Simulation summary

Calculations on cubic NbTcTe [F-43m, cubic] with r²SCAN yield an atomic volume of 19.9 Å^3/atom.
With vdW-DF-cx, we obtain for monoclinic Ge2AsS2 [C2/m, monoclinic] a D_calc of 4.33 g/cc, an E_compound − E_competing phases of 134 meV/atom and a DOS(E_F) of 0.29 per eV per atom.
Calculations on BiCuCl4 [P21/c] with HSE yield a theoretical minimum direct energy gap of 3.14 eV and a theoretical E_gap with SO coupling of 2.19 eV.
With r²SCAN, we obtain for trigonal CaBe8C3N2 [P-3m1, trigonal] a ΔE_f of -0.61 eV per atom.
With r²SCAN, we obtain for tetragonal UPt2Si2 [P4/nmm, tetragonal] a magnetic moment per atom of 0.00 μB/atom.
Calculations on tetragonal KMgAs [P4/nmm, tetragonal] with r2SCAN+rVV10 yield a ΔE_f of -0.85 eV per atom.
Calculations on ε-zirconium dihydride with r²SCAN yield an atomic volume of 9.2 Å^3/atom. As measured, it has a volume of 9.09 Å³/atom (diffraction).
Calculations on trigonal Rb7Bi6ScHf2O18 [P-31m, trigonal] with r²SCAN yield an atomic volume of 20.8 Å^3/atom.
Calculations on orthorhombic HfPtB [Pmmm, orthorhombic] with r²SCAN yield a ΔE_f of -1.04 eV per atom.
With r2SCAN+rVV10, we obtain for BiIn2Te4 [I4/m] an atomic volume of 35.8 Å^3/atom.
Calculations on orthorhombic Mg3V2O8 (magnesium orthovanadate) [Cmce, orthorhombic] with HSE yield a ΔE_f of -2.68 eV per atom.
With GGA-PBEsol, we obtain for orthorhombic CsIrPtSiAs [Imm2, orthorhombic] a shear modulus of elasticity of 38 GPa and a Young's modulus of 93 GPa.
Calculations on orthorhombic Ba4RuO5 [Immm, orthorhombic] with r²SCAN yield a theoretical minimum direct energy gap of 0.36 eV.
Calculations on a (101) slab of tetragonal Pt8Be [I4/mmm, tetragonal] with r²SCAN yield a surface formation energy of 1.92 J m-2.
Calculations on orthorhombic FeIr2 [Immm, orthorhombic] with r²SCAN yield a shear modulus of elasticity of 140 GPa and a Young's modulus of 360 GPa.
With r²SCAN, we obtain for Ca8AuB5N10 [P4/mmm] a D_calc of 3.27 g/cc, an E_compound − E_competing phases of 125 meV/atom and a cohesive energy of 5.32 eV per atom.